DFT results

[r²SCAN0+D4] MgO₃Si ilmenite: theoretical largest spacing between adjacent energy levels near the Fermi level = 9.785 eV, theoretical gap between the highest occupied and lowest unoccupied levels = 9.785 eV [observed: MgO3Si (enstatite, Pbca): band gap 8.8 eV (300 K, normal-incidence specular reflectance)]
[vdW-DF-cx] ZrTiO4 (P21), (001) surface, 5.1 Å film: theoretical direct gap Eg,dir = 2.861 eV [observed: bulk ZrTiO4 (alloy, Pbcn): band gap 3.65 eV (diffuse reflectance at room temperature)]